Calculated properties

Crystal & Space group & System & Method & Remark & ω_max(Γ) [cm^-1] & expt. \\
\hline
tetragonal Zr2N & No. 136 & - & r²SCAN & without LO-TO splitting & 540 & - \\
orthorhombic AlPO4 (aluminium phosphate) & No. 63 & - & r²SCAN & without LO-TO splitting & 1198 & - \\
ScMo2Si2 & P4/mbm & - & PET-MAD-S 1.6 (machine-learned potential) & without LO-TO splitting & 491 & - \\
2H-gallium arsenide & - & +2.25% shear strain between [0001] and [11-20] & PET-MAD-S 1.6 (machine-learned potential) & without LO-TO splitting & 261 & GaAs (P63mc): highest zone-centre phonon 267 cm⁻¹ (nanostructure, Raman scattering at room temperature) \\
cubic Ni7Au & No. 225 & - & EAM (force field) & without LO-TO splitting & 290 & - \\
rhombohedral SrLaNS & No. 160 & - & r²SCAN & without LO-TO splitting & 385 & - \\
monoclinic Ag2CdGeSe3Te & No. 8 & +1.6% biaxial strain in the (010) plane, other dimensions held & vdW-DF2 & without LO-TO splitting & 206 & - \\
L10 CoPt & No. 123 & -1.2% uniaxial strain along [110] & PBEsol & without LO-TO splitting & 226 & - \\
YCuP & P-62m & - & PET-OMat-S (machine-learned potential) & without LO-TO splitting & 326 & - \\
HfTiMnIr & P4mm & - & HSE06 & without LO-TO splitting & 350 & - \\
ZrGeO4 & Cmmm & - & PBEsol & without LO-TO splitting & 781 & ZrGeO4 (I41/a): highest zone-centre phonon 802 cm⁻¹ (powder, Raman spectroscopy) \\
MoPt2Cu & P4/mmm & - & HSE12s & without LO-TO splitting & 246 & - \\
monoclinic ordered V5In0.5Ga0.5 & No. 12 & +2% biaxial strain in the (100) plane & r²SCAN & without LO-TO splitting & 334 & - \\
Rb2CaMgF6 & Fm-3m & - & HSE06 & without LO-TO splitting & 466 & - \\
CuAu-ordered copper aluminum diselenide & - & -1.6% uniaxial strain along [110] & vdW-DF-cx & without LO-TO splitting & 375 & - \\
cubic FeOsRhGe & No. 216 & - & HSE06 & without LO-TO splitting & 244 & - \\
tetragonal ordered CdSn0.5Ge0.5P2 & No. 82 & - & PBEsol & without LO-TO splitting & 361 & - \\
tetragonal Zr2Cu3 & No. 129 & - & PBEsol & without LO-TO splitting & 236 & - \\
trigonal ordered NbS0.75Se1.25 & No. 156 & - & rVV10 & without LO-TO splitting & 347 & - \\
orthorhombic ordered Ba0.75Sr0.25 & No. 65 & - & HSE06 & without LO-TO splitting & 79 & - \\
hexagonal TiGe & No. 187 & on the lattice of SnGe & PET-OMat-S (machine-learned potential) & without LO-TO splitting & 276 & - \\
monoclinic B5P2AsBi2 & No. 5 & - & r²SCAN & without LO-TO splitting & 727 & - \\
tetragonal Na4H3F & No. 139 & - & SevenNet-0 (machine-learned potential) & without LO-TO splitting & 757 & - \\
rhombohedral YLaAl2O6 & No. 148 & - & PBEsol & without LO-TO splitting & 643 & - \\
Cu2CdSnSe3Te & Cm & -1.5% biaxial strain in the (010) plane & PET-OMAD-S+D3(BJ) (machine-learned potential) & without LO-TO splitting & 234 & - \\
tetragonal PdNi2Tl & No. 123 & - & r²SCAN & without LO-TO splitting & 219 & - \\
hexagonal SrAuSb & No. 187 & +1.6% uniaxial strain along [11-20] & PBEsol & without LO-TO splitting & 155 & - \\
rhombohedral W4Mo3 & No. 160 & - & PBEsol & without LO-TO splitting & 236 & - \\
trigonal ordered Ba0.5Ca0.5CuGa & No. 164 & - & PBEsol & without LO-TO splitting & 222 & - \\
cubic Cu2O (copper(I) oxide) & No. 224 & +1.5% shear strain between [110] and [001] & LDA & without LO-TO splitting & 698 & unstrained Cu2O (Pn-3m): highest zone-centre phonon 79 meV (Γ4- (Γ15-) mode) \\
rhombohedral ordered Cd0.5Hg0.5S & No. 160 & - & PBEsol & without LO-TO splitting & 292 & - \\
InMgF3 & Pm-3m & - & PET-MAD-S 1.6 (machine-learned potential) & without LO-TO splitting & 378 & - \\